formula & symmetry & system & method & remark & highest Γ-point phonon frequency [cm⁻¹] & measured \\
\hline
ordered RbCl0.75Br0.25 & #47 & - & MACE-MPA-0 (machine-learned potential) & without LO-TO splitting & 162 & - \\
yttrium platinum bismuth (YPtBi) & #216 & - & MACE-MPA-0+D3(BJ) (machine-learned potential) & without LO-TO splitting & 157 & - \\
TlGaPAs & Pmm2 & - & MACE-MPA-0 (machine-learned potential) & without LO-TO splitting & 284 & - \\
cubic double perovskite Cs2AgInI6 & - & - & PBE+D3(BJ) & without LO-TO splitting & 126 & - \\
ordered Mg0.5Zn0.5SnO3 & #146 & - & DFT-PBEsol & without LO-TO splitting & 610 & - \\
SrZrO3 & Amm2 & - & DFT (LDA) & without LO-TO splitting & 599 & - \\
ordered BaZr0.5Ti0.5O3 & #225 & under biaxial strain of +2% in the (001) plane & PET-OMat-S (machine-learned potential) & without LO-TO splitting & 723 & - \\
titanium orthosilicate (TiSiO4) & #82 & - & DFT-PBEsol & without LO-TO splitting & 1071 & - \\
HfZrS3Se & P3m1 & +1% uniaxial strain along [0001] & PBE+D3(BJ) & without LO-TO splitting & 331 & - \\
cubic SrF2 & Fm-3m & +2% biaxial strain in the (110) plane, other dimensions held & DFT-PBEsol & without LO-TO splitting & 272 & unstrained SrF2 (fluorite, Fm-3m): highest zone-centre phonon = 383 cm⁻¹ (300 K) \\
α-elemental tin & #227 & under an applied pressure of 3 GPa & GFN1-xTB (tight binding) & without LO-TO splitting & 226 & Sn (alpha (diamond cubic), Fd-3m): highest zone-centre phonon = 196.7 cm⁻¹ (film, 300 K, Raman mapping) \\
Pb2SbBr & #123 & - & PET-MAD-S 1.6 (machine-learned potential) & without LO-TO splitting & 98 & - \\
Ni12LiAl3 & #123 & - & PET-OMat-S (machine-learned potential) & without LO-TO splitting & 472 & - \\
ordered Si0.5Sn0.5 & #51 & -3.6% (100) biaxial strain, out-of-plane dimension fixed & GFN1-xTB (tight binding) & without LO-TO splitting & 535 & - \\
CaCdZnS3 & #156 & - & DFT-PBE & without LO-TO splitting & 328 & - \\
Li2PdGa & #216 & - & MACE-MPA-0 (machine-learned potential) & without LO-TO splitting & 379 & - \\
GaBPSb & #160 & - & DFT-PBE & without LO-TO splitting & 672 & - \\
aluminium nitride (AlN) & - & under an applied pressure of 3 GPa & PW91 & without LO-TO splitting & 722 & AlN (F-43m): highest zone-centre phonon = 646 cm⁻¹ (film, infrared spectroscopic ellipsometry) \\
B2 WMo & Pm-3m & -0.75% biaxial strain in the (001) plane & DFT-PBE & without LO-TO splitting & 187 & - \\
ZnO & P6422 & - & PBE+D3(BJ) & without LO-TO splitting & 551 & ZnO (P63mc): highest zone-centre phonon = 552 cm⁻¹ (the silent B1 mode, at 10 K, by inelastic neutron scattering, on a single crystal) \\
SnSi6Ge7 & #160 & - & GFN1-xTB (tight binding) & without LO-TO splitting & 349 & - \\
ZnSnO2 & I4mm & - & PBE+D3(BJ) & without LO-TO splitting & 523 & - \\
Hf2Ag & #139 & +3% (001) biaxial strain, out-of-plane dimension fixed & DFT-PBEsol & without LO-TO splitting & 150 & - \\
Al2NbRu3 & #123 & - & DFT-PBEsol & without LO-TO splitting & 373 & - \\